DFT results

InGaN₂ (#156) was studied in GW (G₀W₀@PBE), where its calculated minimum direct energy gap equals 0.548 eV. Experiment gives In0.5Ga0.5N (alloy, wurtzite, P63mc) a band gap of 1.75 eV (film, 295 K, optical absorption). Al₃As₂Sb (#156) ((10-10) in-plane biaxial strain of +1.5%) was studied in PET-OMat-S (machine-learned potential) (remark: without LO-TO splitting), where its maximum zone-center phonon frequency (no LO-TO splitting) equals 343 cm⁻¹. AlInN₂ (#166) was studied in PBEsol, where its lowest ω_opt(Γ) (< 0 if imaginary) equals 184.3 cm⁻¹, its average high-frequency dielectric constant equals 7.355, its long-wavelength index of refraction (isotropic average) equals 2.712 and its birefringence n_∥ − n_⊥ relative to the optic axis equals 0.128. Within PBE, Cu₁₂Sn₃Sb (#25) ((001)-plane biaxial strain: +1.5%, cell clamped out of plane) is found to have an average DOS within approximately ±0.4 eV of the Fermi level of 0.262 states/eV per atom and an average in-plane normal stress (+ tensile, − compressive) of 3.418 GPa. Within LDA, a two-dimensional crystal of SnBiSbTe₄ is found to have a CBM depth below vacuum of 4.51 eV. RbNbN₂ (#166) was studied in PBE, where its calculated band gap E_g equals 0.80 eV. Within r2SCAN, MgCd₃S₄ (#6) is found to have a V/N of 24.7 Å³/atom. Within LDA, hcp Nb (P63/mmc) is found to have an average DOS within approximately ±0.2 eV of the Fermi level of 1.331 states/eV per atom and a structural energy difference ΔE relative to the bcc phase of 314.3 meV per atom. NiAu₂InSn (#156) (P = 4.5 GPa) was studied in WC, where its average DOS within approximately ±0.2 eV of the Fermi level equals 0.399 states/eV per atom. Within GLLB-SC, InAlP₂ (#115) (ε_[001] = -3%, uniaxial) is found to have a calculated minimum direct energy gap of 2.886 eV. Measurements on Al0.5In0.5P (alloy, F-43m) find a smallest direct gap of 2.69 eV (film, 5 K). MgLaScO₄ (#107) was studied in HSE06, where its calculated minimum direct energy gap equals 4.444 eV. Within PBE0, NaSc₂FeO₆ (#148) is found to have a calculated band gap E_g of 3.54 eV. Within r2SCAN+D3(BJ), InS (C2/m) is found to have a calculated minimum direct energy gap of 2.002 eV. In experiments on InS (β, orthorhombic), the smallest direct gap is 2.58 eV. Sr₂ZrVO₆ (#123) ((001) in-plane biaxial strain of +1.5%) was studied in PBE, where its strain perpendicular to the (001) plane equals -0.849 %. Within LDA, InB₅N₄P₂ (#8) is found to have a calculated band gap E_g of 0.00 eV. HfTiGe₂Si₂ (#5) (ε_[001] = -1.6%, uniaxial) was studied in PBE, where its V/N equals 16.0 Å³/atom. Within PBE+D3(BJ), WSTe (#187) is found to have a lattice parameter a of 3.308 Å, a lattice parameter c of 12.94 Å, a calculated density of 9.304 g cm⁻³, an average nearest-neighbor distance ⟨d_NN⟩ of 2.569 Å, a minimum distance from Te to its nearest neighbors of 2.696 Å and a longest Te–neighbour distance in the first coordination sphere of 2.696 Å. Within rev-vdW-DF2, MgSnO₃ (#160) ((0001) in-plane biaxial strain of +2%) is found to have a V/N of 14.1 Å³/atom. In6Ga2Te7S (Amm2) (+2% uniaxial strain along [100]) was studied in PET-OMat-S (machine-learned potential), where its strain energy E_s equals 1.761 meV per atom and its stress along the uniaxial loading direction (positive for tension) equals 0.889 GPa. In₅Al₃N₈ (#12) (C2/m-ordered, unlike-pair fraction 50%) was studied in PBEsol, where its V/N equals 11.0 Å³/atom. ZnSiN₂ (#166) was studied in PBE, where its static dielectric constant ε_0 equals 53.8. NiCu3Al4 (P4/mmm) (+0.75% biaxial strain in the (110) plane) was studied in PBE, where its average DOS within approximately ±0.2 eV of the Fermi level equals 0.236 states/eV per atom. Cd₄CCl₄ (#139) was studied in SevenNet-l3i5 (machine-learned potential), where its elastic stiffness constant C44 equals 6.35 GPa and its ν (Hill average) equals 0.423. Hg₂Mg₃S₄Se (#160) ((0001) in-plane biaxial strain of -1%) was studied in PBEsol, where its strain perpendicular to the (0001) plane equals 1.017 %.